{"compound": "Ta2TiC3", "space_group": "#164", "method": "r²SCAN", "bulk resistivity at room temperature [μΩ-cm]": 18.8}
{"compound": "Na", "space_group": "#229", "system": "at 8 GPa", "measured": "Na (Im-3m) at ambient pressure: resistivity = 4.29 μΩ cm", "method": "r²SCAN", "bulk resistivity at room temperature [μΩ-cm]": 2.3}
{"compound": "Y2C", "space_group": "#166", "system": "-1% biaxial strain in the (0001) plane", "measured": "unstrained Y2C (R-3m): resistivity = 446 μΩ cm (293 K)", "method": "PBEsol", "bulk resistivity at room temperature [μΩ-cm]": 45.3}
{"compound": "Pd", "system": "at 15 GPa", "measured": "Pd (Fm-3m) at ambient pressure: resistivity = 11 μΩ cm (293 K)", "method": "r²SCAN", "bulk resistivity at room temperature [μΩ-cm]": 7.2}
{"compound": "hcp Cd", "space_group": "#194", "system": "+0.8% uniaxial strain along [0001]", "measured": "unstrained Cd (P63/mmc): resistivity = 6.83 μΩ cm (273 K, electrodeposit)", "method": "PBEsol", "bulk resistivity at room temperature [μΩ-cm]": 11.4}
{"compound": "Ta", "space_group": "#229", "system": "-0.5% biaxial strain in the (001) plane", "measured": "unstrained Ta (Im-3m): resistivity = 12.4 μΩ cm (bulk)", "method": "r²SCAN", "bulk resistivity at room temperature [μΩ-cm]": 14.2}
{"compound": "Ta2WCN2", "space_group": "#187", "method": "PBEsol", "bulk resistivity at room temperature [μΩ-cm]": 53.5}
{"compound": "α-Ti", "space_group": "#194", "measured": "resistivity = 42 μΩ cm (293 K, handbook value)", "method": "PBEsol", "bulk resistivity at room temperature [μΩ-cm]": 52.1}
{"compound": "Rb", "space_group": "Im-3m", "measured": "resistivity = 12.5 μΩ cm (bcc, 293 K)", "method": "PBEsol", "bulk resistivity at room temperature [μΩ-cm]": 13.7}
{"compound": "SrRh2P2", "space_group": "#139", "method": "PBEsol", "bulk resistivity at room temperature [μΩ-cm]": 31.8}
{"compound": "NiCuAl", "space_group": "#156", "method": "PBEsol", "bulk resistivity at room temperature [μΩ-cm]": 7.8}
{"compound": "Ti2HfCN2", "space_group": "#139", "method": "PBEsol", "bulk resistivity at room temperature [μΩ-cm]": 25.1}
{"compound": "InTe", "space_group": "#225", "system": "at 8 GPa", "method": "PBEsol", "bulk resistivity at room temperature [μΩ-cm]": 9.5}
{"compound": "ScRu", "space_group": "Pm-3m", "system": "on the lattice of TiRu", "method": "r²SCAN", "bulk resistivity at room temperature [μΩ-cm]": 4.6}
{"compound": "TiMoN2", "space_group": "#187", "system": "on the lattice of HfMoN2", "method": "r²SCAN", "remark": "doubtful", "bulk resistivity at room temperature [μΩ-cm]": 213.8}
{"compound": "B2 TiRu", "space_group": "#221", "system": "-0.5% biaxial strain in the (001) plane", "method": "PBEsol", "bulk resistivity at room temperature [μΩ-cm]": 5.0}
{"compound": "inverse perovskite La3InN", "method": "PBEsol", "bulk resistivity at room temperature [μΩ-cm]": 33.7}
{"compound": "rock salt TiC", "space_group": "#225", "measured": "resistivity = 52.5 μΩ cm (cubic)", "method": "r²SCAN", "bulk resistivity at room temperature [μΩ-cm]": 11.8}
{"compound": "beta-WB", "space_group": "Cmcm", "measured": "resistivity = 25 μΩ cm (β, orthorhombic Bf CrB-type)", "method": "PBEsol", "bulk resistivity at room temperature [μΩ-cm]": 13.3}
{"compound": "β-Sn", "measured": "resistivity = 11.5 μΩ cm (293 K, bulk)", "method": "r²SCAN", "bulk resistivity at room temperature [μΩ-cm]": 11.0}
{"compound": "WP", "space_group": "#194", "measured": "WP (orthorhombic MnP-type (B31), Pnma): resistivity = 40 μΩ cm (single crystal, 295 K, four-probe resistivity)", "method": "PBEsol", "bulk resistivity at room temperature [μΩ-cm]": 17.0}
{"compound": "C15 LaNi2", "method": "PBEsol", "bulk resistivity at room temperature [μΩ-cm]": 31.2}
{"compound": "Ir2Sb", "space_group": "#225", "method": "PBEsol", "bulk resistivity at room temperature [μΩ-cm]": 4.7}
{"compound": "TiZr2N3", "space_group": "#164", "method": "PBEsol", "bulk resistivity at room temperature [μΩ-cm]": 16.6}
{"compound": "MoRuCo2", "space_group": "#123", "method": "PBEsol", "bulk resistivity at room temperature [μΩ-cm]": 12.4}
{"compound": "B2 HfRu", "method": "r²SCAN", "bulk resistivity at room temperature [μΩ-cm]": 5.5}
{"compound": "hexagonal ReB2", "space_group": "#194", "system": "at 12 GPa", "method": "r²SCAN", "bulk resistivity at room temperature [μΩ-cm]": 5.3}
{"compound": "rock-salt YS", "space_group": "Fm-3m", "method": "PBEsol", "remark": "doubtful", "bulk resistivity at room temperature [μΩ-cm]": 19.6}
{"compound": "Ti2GaC MAX phase", "space_group": "P63/mmc", "method": "r²SCAN", "bulk resistivity at room temperature [μΩ-cm]": 14.3}
{"compound": "TaCoNiAl", "space_group": "#99", "method": "r²SCAN", "bulk resistivity at room temperature [μΩ-cm]": 17.8}
{"compound": "α-Hf", "system": "at 1 GPa", "measured": "Hf (P63/mmc) at ambient pressure: resistivity = 33.7 μΩ cm (298 K)", "method": "r²SCAN", "bulk resistivity at room temperature [μΩ-cm]": 26.9}
{"compound": "AgAl3", "space_group": "#187", "method": "PBEsol", "bulk resistivity at room temperature [μΩ-cm]": 6.6}